At the GFN1-xTB (tight binding) level, Ga3P2As in Imm2 (+2.4% uniaxial strain along [001]) shows a volume per atom of 23.1 Å^3/atom.
At the DFT (PBEsol) level, W shows a volume per atom of 15.5 Å^3/atom. In the lab, it shows a volume of 15.85 Å³/atom (diffraction).